Computed values

DFT-PBEsol predicts that HfSnSe₄ (space group P4/mmm, no. 123) (under 1 GPa) has a theoretical band gap of 0.0 eV. MACE-MPA-0 (machine-learned potential) gives SrTl (space group Pm3̄m, no. 221) (+2.4% biaxial strain parallel to (001)) (remark: without LO-TO splitting) a highest Γ-point phonon frequency of 78 cm-1. PET-MAD-S 1.6 (machine-learned potential) gives Pt₃PdGe₂Si₂ (space group Pm, no. 6) (uniaxial strain ε = -0.8% along [001]) a volume of 16 Å^3/atom. DFT (LDA) predicts that CoNi₂Pd (space group P3m1, no. 156) (cell parameters taken from CoNi₂Cu) has a magnetization M of 0.8 μB/atom. DFT-r2SCAN predicts that ZrN (space group P6₃/mmc, no. 194) ((0001)-plane biaxial strain: +1.6%, cell clamped out of plane) (remark: without LO-TO splitting) has a highest Γ-point phonon frequency of 609 cm-1. DFT-r2SCAN gives cubic Cs₃AlF₆ (space group Fm3̄m, no. 225) (uniaxial strain ε = +1% along [110]) a total energy per atom referenced to zero strain of 0.164 meV atom⁻¹ and a uniaxial tensile stress (negative in compression) of 0.208 GPa. DFT-PBE predicts that rock salt SnTe (space group Fm3̄m, no. 225) has a volume of 33 Å^3/atom. In the lab, it shows a volume of 31.55 Å³/atom (diffraction). DFT-r2SCAN predicts that SnGe₂O₆ (space group C222, no. 21) (remark: doubtful: it includes the strain energy of another functional's geometry) has a heat of formation of -1.6 eV atom⁻¹. DFT-PBEsol predicts that Sn₆SiO₈ (space group P6₃mc, no. 186) (-2.4% biaxial strain parallel to (0001)) has an out-of-plane strain ε⊥ for the (0001) orientation of 1.256 %. DFT-r2SCAN gives As3N5 (space group Imm2) (-2.4% biaxial strain in the (100) plane) a cell length a of 2.847 Å, a unit-cell edge length b of 13.39 Å, a lattice parameter c of 4.553 Å, a theoretical density of 5.640 g cm⁻³, a mean nearest-neighbour distance of 1.805 Å and a minimum first-shell distance around As of 1.751 Å. PET-OMAD-S (machine-learned potential) gives MoReS₂Te₂ (space group Imm2, no. 44) (+1.2% biaxial strain parallel to (001)) a total energy per atom referenced to zero strain of 1.745 meV atom⁻¹ and a direction-averaged in-plane stress σip (positive for tension) of 1.050 GPa. DFT-HSE06 gives MgZnSeTe (space group Pmm2) (+0.5% biaxial strain in the (001) plane) a theoretical band gap of 2.2 eV.